With DFT-r2SCAN, we obtain for Pd2CuGa [P4/mmm] a lattice constant a of 3.983 Å, a lattice constant c of 3.466 Å, a density of 10.45 g/cm³, a mean distance to the nearest neighbour of 2.640 Å, a shortest distance from Pd to its first shell of neighbours of 2.640 Å and a longest distance from Pd to its first shell of neighbours of 2.817 Å.
When Bi2GeO5 (Cmc21) is measured, a = 15.667, b = 5.493, c = 5.376 Å (diffraction, on the paper's own axes). With DFT-r2SCAN, we obtain for Bi2GeO5 [Cmc2_1] ((100) plane strained biaxially by +2%) a lattice constant a of 15.50 Å, a lattice constant b of 5.632 Å, a lattice constant c of 5.508 Å, a density of 7.882 g/cm³, a mean distance to the nearest neighbour of 1.957 Å and a shortest distance from O to its first shell of neighbours of 1.735 Å.
Calculations on Zn2OCl2 [Fddd] (+1% uniaxial strain along [001]) with DFT-HSE06 yield a lattice constant a of 6.581 Å, a lattice constant b of 9.966 Å, a lattice constant c of 10.63 Å, a density of 4.147 g/cm³, a mean distance to the nearest neighbour of 2.177 Å and a shortest distance from Cl to its first shell of neighbours of 2.444 Å.
With DFT-r2SCAN, we obtain for YZnSn2 [P4/nmm] a lattice constant a of 4.337 Å, a lattice constant c of 9.893 Å, a density of 6.992 g/cm³ and a mean distance to the nearest neighbour of 2.948 Å.